Sr3B2S6 (C2/c): calculated and measured properties

Volume. Calculations give 22.98 Å³/atom with r2SCAN+rVV10, 23.55 Å³/atom with HSE, 23.4 Å³/atom with r2SCANh, 23.33 Å³/atom with the learned potential PET-MAD, at its own relaxed structure and not DFT's and 23.44 Å³/atom with r²SCAN. Measurements give 23.05 Å³/atom (diffraction).